crystal; space group; case; functional; remark; result; observed
Rb3As (trirubidium arsenide); Fm-3m, No. 225; -; MS0; -; ΔE_f -0.27 eV/atom; -
geikielite (MgTiO3); R-3; +3% biaxial strain in the (11-20) plane; r2SCAN meta-GGA; without LO-TO splitting; highest Γ-point phonon frequency 702 1/cm; unstrained MgTiO3 (R-3): highest zone-centre phonon = 714 cm⁻¹ (powder, 293 K, Raman spectroscopy)
W-Ag compound W3Ag; Immm, No. 71; -; EAM (force field); doubtful: it relaxed to a cell whose proportions differ from the given one's by over 8%; lowest Γ-point phonon frequency excluding acoustic modes (imaginary reported as negative) 103.1 1/cm; -
C1 N2 Nb4 Si1; Pmm2, No. 25; -; r2SCAN meta-GGA; -; ΔE_f -0.51 eV/atom; -
Pd2AuZn3; P4/mmm; at 5 GPa; PET-MAD-S 1.6 (machine-learned potential); -; average volume per atom 14.0 Å³/atom; -
Hf1 Ni4 Sb4 Ti1 Zr1; I-4, No. 82; -; r2SCAN+rVV10; doubtful; harmonic average of the effective mass of holes over crystal directions 0.697 m_0; -
V-Ga-Co compound VGaCo2; P4/mmm, No. 123; -; DFT (PBEsol); -; lowest Γ-point phonon frequency excluding acoustic modes (imaginary reported as negative) 121.4 1/cm; -
PbBiO2I (lead bismuth oxyiodide); I4mm, No. 107; -; DFT (PBEsol); -; ΔE_f -1.22 eV/atom; -